Simulation summary

| crystal | symmetry | case | method | remark | result | experimental value |
|---|---|---|---|---|---|---|
| MoSTe | P-6m2, #187 | neutral S-site vacancy, cell size N_atoms = 54 | rVV10 | doubtful: the moment doesn't fit the electron count, so bands are partly filled on this k-mesh | net spin magnetisation per cell 2.944 μ_B; max. atomic spin moment ms 0.670 μ_B | - |
| Ca3PdIn3Ge2 | P-62m, #189 | - | GGA-PBEsol | - | heat of formation -0.66 eV/atom | - |
| YGaO3 | R-3c, #167 | - | rSCAN | - | heat of formation -2.96 eV/atom | - |
| Sc2N | R-3m | - | GGA-PBEsol | - | volume 15.7 Å³/atom | - |
| VCo3 | P63/mmc | - | r²SCAN | - | volume 10.5 Å³/atom | VCo3 (P6/mmm): volume = 11.21 Å³/atom (diffraction) |
| Nb4CoRh3 | Fmm2, #42 | - | GGA-PBEsol | - | mean density of states in a window of roughly ±0.4 eV centred on EF 1.034 states/eV per atom; frequency of the highest optical mode at Γ in the computed cell 243.8 cm⁻¹ | - |
| Ta2WMo6 | C2/m, #12 | - | r²SCAN | - | minimum distance between any two atoms 2.730 angstrom | - |
| NaLaSe2 | R-3m, #166 | neutral Se-site vacancy, 52-atom supercell, referenced to the pure elements | r²SCAN | doubtful: the run may have ended in a false, metastable or unconverged electronic or spin state | energy of formation 5.02 eV | - |